Computed values

IrBC [P6_3mc, #186] by PBEsol -> density of states N(E) averaged over approximately E_F ± 0.2 eV 0.439 states/eV per atom
Al15GdEr4 [R-3m, #166] by PBE+U -> lattice constant a 6.087 angstrom, lattice constant c 35.84 angstrom
PtGe2 [I4/mmm, #139] by PET-OMAD-S (machine-learned potential) -> mean atomic volume 16.7 Å³ per atom [observed: PtGe2 (Pnnm): volume = 17.39 Å³/atom (diffraction)]
Ni6CoMn [P4/mmm, #123], +1.6% biaxial strain in (001), no Poisson relaxation by AM05 -> net spin moment 1.11 μ_B/atom